Lattice constant a, by material and method

### LuRu (Pm-3m)
| source | value | notes |
|---|---|---|
| DFT-r2SCAN | 3.312 Å | calculated |
| DFT-PBEsol | 3.289 Å | calculated |
| measured | 3.329 Å | diffraction |

### 18R-ZnS (R3m)
| source | value | notes |
|---|---|---|
| DFT-r2SCAN | 3.809 Å | calculated |
| DFT-PBEsol | 3.787 Å | calculated |
| DFT-PBE | 3.849 Å | calculated |
| measured | 3.82 Å | 15R, hexagonal axes |

### UPt2Si2 (P4/nmm)
| source | value | notes |
|---|---|---|
| DFT-PBEsol | 4.154 Å | calculated |
| measured | 4.197 Å | diffraction |
| measured | 4.197 Å | CaBe2Ge2 type |
| measured | 4.192 Å | - |
| measured | 4.198 Å | 295 K, laboratory X-ray powder diffraction |

### 1144-type RbCaFe4As4
| source | value | notes |
|---|---|---|
| DFT-PBE | 3.952 Å | calculated |
| measured | 3.876 Å | 1144 |

### double perovskite Cs2NaScCl6
| source | value | notes |
|---|---|---|
| DFT-PBEsol | 10.41 Å | calculated |
| measured | 10.488 Å | elpasolite (cubic K2NaAlF6 type), powder X-ray diffraction |
| measured | 10.488 Å | X-ray powder diffraction |

### CePdP (P63/mmc)
| source | value | notes |
|---|---|---|
| DFT-PBEsol | 4.148 Å | calculated |
| measured | 4.248 Å | Ni2In type |
| measured | 4.251 Å | - |

### La6Ni6P17 (I-43m)
| source | value | notes |
|---|---|---|
| DFT-PBE | 10.19 Å | calculated |
| measured | 10.169 Å | X-ray diffraction |
| measured | 10.174 Å | 295 K, powder X-ray diffraction |

### LaGa2 (P6/mmm)
| source | value | notes |
|---|---|---|
| DFT-r2SCAN | 4.294 Å | calculated |
| DFT-PBE | 4.332 Å | calculated |
| DFT-PBEsol | 4.274 Å | calculated |
| measured | 4.32 Å | AlB2 type |
| measured | 4.329 Å | hexagonal |
| measured | 4.309 Å | 293 K, diffraction |

### Li8SiO6 (P63cm)
| source | value | notes |
|---|---|---|
| DFT (LDA) | 5.303 Å | calculated |
| DFT-PBEsol | 5.399 Å | calculated |
| measured | 5.424 Å | diffraction |

### KHgAs (P63/mmc)
| source | value | notes |
|---|---|---|
| DFT-r2SCAN | 4.562 Å | calculated |
| DFT-PBEsol | 4.53 Å | calculated |
| measured | 4.506 Å | diffraction |

### CMo2 (P-3m1)
| source | value | notes |
|---|---|---|
| DFT-r2SCAN | 3.052 Å | calculated |
| DFT-PBE | 3.058 Å | calculated |
| measured | 3.002 Å | Mo2C type, pseudohexagonal |

### double perovskite Ba2YSbO6 (Fm-3m)
| source | value | notes |
|---|---|---|
| DFT-r2SCAN | 8.434 Å | calculated |
| DFT-PBEsol | 8.398 Å | calculated |
| DFT-HSE06 | 8.414 Å | calculated |
| measured | 8.403 Å | - |

### Y2In (P63/mmc)
| source | value | notes |
|---|---|---|
| DFT-r2SCAN | 5.392 Å | calculated |
| DFT-PBE | 5.395 Å | calculated |
| DFT-PBEsol | 5.318 Å | calculated |
| measured | 5.37 Å | diffraction |

### Li2HfN2 (P-3m1)
| source | value | notes |
|---|---|---|
| DFT-r2SCAN | 3.235 Å | calculated |
| DFT-PBE | 3.256 Å | calculated |
| measured | 3.253 Å | hexagonal |

### D023 TiAl3
| source | value | notes |
|---|---|---|
| DFT-PBEsol | 3.865 Å | calculated |
| DFT-r2SCAN | 3.875 Å | calculated |
| DFT-PBE | 3.896 Å | calculated |
| measured | 5.435 Å | TiAl3 type, face-centred tetragonal cell |

### Co2As (P-62m)
| source | value | notes |
|---|---|---|
| DFT-PBEsol | 5.903 Å | calculated |
| measured | 6.066 Å | Fe2P type |